| formula | space group | system | method | volume [Å³ per atom] | experimental value |
|---|---|---|---|---|---|
| YSF | Pnma, No. 62 | - | LDA | 19.4 | YSF (P63/mmc): volume 19.88 Å³/atom (diffraction) |
| TaRu2RhAl2 | P4mm | - | revTPSS | 14.1 | - |
| β-SrCN2 | - | - | r²SCAN | 17.2 | volume 17.12 Å³/atom (293 K, diffraction) |
| GeSi5C2 | Pmm2, No. 25 | uniaxial strain ε = +2.4% along [100] | PBEsol | 14.8 | - |